Computed values

ferberite (FeWO₄) (P2/c, no. 13) by r2SCAN+D3 (remark: D3 may have made this false) => average volume per atom 11.0 Å3/atom [experiment: volume = 11.26 Å³/atom (diffraction)]
monoclinic HfO₂ by optB88-vdW => average volume per atom 11.7 Å3/atom [experiment: volume = 11.53 Å³/atom (diffraction)]
rhodochrosite (MnCO₃) (R3̄c, no. 167) by LAK => average volume per atom 10.4 Å3/atom [experiment: volume = 10.32 Å³/atom (diffraction)]
BaCoF4 (Cmc21) by DFT-PBE => average volume per atom 15.5 Å3/atom [experiment: volume = 15.11 Å³/atom (296 K, diffraction)]
cubic Ba₄Ag₃Ge₂₀ (Pm3̄n, no. 223) by vdW-DF-cx => average volume per atom 23.5 Å3/atom [experiment: volume = 23.59 Å³/atom (diffraction)]
kagome-staircase Ni₃V₂O₈ by AM05 => average volume per atom 10.3 Å3/atom [experiment: volume = 10.74 Å³/atom (diffraction)]
monoclinic TaCl₄ (C2/m, no. 12) by PBE+D3 => average volume per atom 24.7 Å3/atom [experiment: volume = 24.57 Å³/atom (diffraction)]
L21 Ni₂NbAl by DFT-r2SCAN => average volume per atom 13.2 Å3/atom
tetragonal ThOS (P4/nmm, no. 129) by DFT-PBEsol => average volume per atom 17.3 Å3/atom [experiment: volume = 17.62 Å³/atom (100 K, diffraction)]
V6O13 (C2/m) by revPBE+D3 => average volume per atom 11.5 Å3/atom [experiment: volume = 11.49 Å³/atom (diffraction)]
ottemannite Sn₂S₃ by DFT-HSE06 => average volume per atom 25.3 Å3/atom [experiment: volume = 23.34 Å³/atom (diffraction)]
celestine (SrSO₄) (Pnma, no. 62) by HSE06+D3 => average volume per atom 12.6 Å3/atom [experiment: volume = 12.83 Å³/atom (diffraction)]
CrB-type ZrPt by r2SCAN0 => average volume per atom 18.9 Å3/atom [experiment: ZrPt (Pm-3m): volume = 18.13 Å³/atom (diffraction)]
long-period superstructure ε-Cu₃Sn by PET-OMATPES (a learned potential that was trained on r2SCAN), at its own relaxed structure and not DFT's => average volume per atom 14.0 Å3/atom [experiment: volume = 14.27 Å³/atom (293 K, diffraction)]
BaSi2O5 (Pnma) by r2SCANh => average volume per atom 15.1 Å3/atom [experiment: volume = 15.05 Å³/atom (diffraction)]
orthorhombic CsDyCdSe₃ (Cmcm, no. 63) by HSE06+D3 => average volume per atom 29.6 Å3/atom [experiment: volume = 31.00 Å³/atom (153 K, diffraction)]